Simulation summary

[SevenNet-l3i5 (machine-learned potential)] orthorhombic MnFe2Co8Ni (Cmm2, No. 35): bulk modulus = 205 GPa
[HSEsol] hafnium dioxide, two-dimensional structure, under an in-plane biaxial strain of +2.4%: electron affinity χ = 2.54 eV
[LAK] cubic PtTl4 (Im-3m, No. 229), at 1 GPa: mean atomic volume = 33.5 Å³/atom
[GGA-PBE] orthorhombic iron tetraboride, at 5 GPa: electronic density of states near the Fermi level (within about 0.2 eV) = 0.334 states/eV per atom
[HSE06@PBE] orthorhombic lead zirconium oxide (Amm2, No. 38): calculated direct band gap = 3.977 eV
[MACE-MPA-0 (machine-learned potential)] monoclinic Pb2HfGeSi2N8 (Cm, No. 8): softest optical mode frequency at q = 0 (negative if unstable) = -146.8 cm^-1
[r²SCAN] rhombohedral Ta5V2C6Si (R3m, No. 160), +3% biaxial strain parallel to (0001), zero out-of-plane strain: calculated bandgap energy = 0.00 eV
[GGA-PBE] tetragonal Cs2AuInI6 (P4/mmm, No. 123): formation energy per atom = -0.93 eV atom⁻¹
[GW (G0W0 from PBE)] orthorhombic dipotassium triselenide (Cmc21, No. 36), -3% (010) biaxial strain: calculated bandgap energy = 1.51 eV
[HSE06@PBE] yttrium oxide chloride, two-dimensional structure, using the BiOCl cell parameters: calculated direct band gap = 6.677 eV
[GGA-PBEsol] trigonal Hf2SnO6 (P-3m1, No. 164): CBM effective mass = 0.58 m0
[GGA-PBEsol] Pd2Si (P63/mmc), at 10 GPa: electronic density of states near the Fermi level (within about 0.2 eV) = 0.422 states/eV per atom
[GGA-PBEsol] BaSrHf2O6 (P4/mmm), +3% biaxial strain in the (001) plane, other dimensions held: average nearest-neighbor distance = 2.262 Å, shortest center-to-vertex distance in the O coordination polyhedron = 2.037 Å, distance from oxygen to the furthest atom in its first coordination sphere = 2.125 Å
[MEAM (force field)] 2H-carborundum, +1% (11-20) biaxial strain: mean atomic volume = 10.5 Å³/atom [expt.: unstrained SiC (P63mc): volume = 10.34 Å³/atom (diffraction)]
[LDA] trigonal Sc2InN3 (P-3m1, No. 164): CBM effective mass = 0.50 m0
[SevenNet-l3i5 (machine-learned potential)] AgFeMn2O6 (R3): softest optical mode frequency at q = 0 (negative if unstable) = 89.59 cm^-1
[MACE-MPA-0 (machine-learned potential)] CdZnO2 (R3m): mean atomic volume = 14.6 Å³/atom
[GGA-PBE] trigonal GaAlAsSb (P3m1, No. 156): mean atomic volume = 26.7 Å³/atom
[MACE-MPA-0 (machine-learned potential)] SiCO4 (P4/nbm): formation energy per atom = -1.15 eV atom⁻¹
[LDA] monoclinic Mn2Fe5NiB4 (Pm, No. 6): electronic density of states near the Fermi level (within about 0.4 eV) = 1.041 states/eV per atom, spin polarization P close to the Fermi level = -1.31 %, max. atomic spin moment ms = 1.324 μB
[r2SCAN+D3(BJ)] SrCaBr4 (P4/nmm): mean atomic volume = 33.4 Å³/atom
[GGA-PBEsol] O2-lithium cobaltate: mean atomic volume = 8.0 Å³/atom [expt.: LiCoO2 (R-3m): volume = 8.04 Å³/atom (298 K, diffraction)]
[GW (G0W0 from PBE)] monoclinic WMoS2Se2 (Pm, No. 6), -4.5% (001) biaxial strain (remark: doubtful): calculated bandgap energy = 1.27 eV [expt.: WMoS2Se2 (alloy, P63/mmc): optical gap = 1.74 eV (nanostructure, UV-Vis absorbance)]
[AM05] SnSi2 (I4/mmm), -2.25% biaxial strain in the (110) plane, other dimensions held: electronic density of states near the Fermi level (within about 0.2 eV) = 0.450 states/eV per atom, average electron speed at the Fermi level = 13.02 10⁵ m/s
[SevenNet-l3i5+D3(BJ) (machine-learned potential)] trigonal MoSTe (P-3m1, No. 164), +0.8% (0001) biaxial strain: mean atomic volume = 21.0 Å³/atom
[GGA-PBE] monoclinic Fe2SSe (P21/m, No. 11): mean atomic volume = 15.4 Å³/atom
[r²SCAN] rhombohedral MgZn3O4 (R3m, No. 160): mean atomic volume = 11.8 Å³/atom
[r²SCAN] trigonal ScGa3Al2N6 (P3m1, No. 156): formation energy per atom = -1.13 eV atom⁻¹
[GLLB-SC] GeBi2Te4, two-dimensional structure, uniaxial ε = -1% along the shortest lattice translation (remark: doubtful): directional harmonic mean hole mass ⟨1/mh*⟩⁻¹ = 0.467 m0
[GGA-PBE] VTaO4 (P21): directional harmonic mean hole mass ⟨1/mh*⟩⁻¹ = 2.654 m0
[GGA-PBE] zinc-blende cuprous iodide, -2% (111) biaxial strain: mean atomic volume = 27.8 Å³/atom [expt.: unstrained CuI (F-43m): volume = 29.08 Å³/atom (diffraction)]
[GGA-PBEsol] rhombohedral MnCo3Ni (R3m, No. 160): electronic density of states near the Fermi level (within about 0.2 eV) = 1.327 states/eV per atom, spin polarization P close to the Fermi level = -24.20 %, max. atomic spin moment ms = 1.561 μB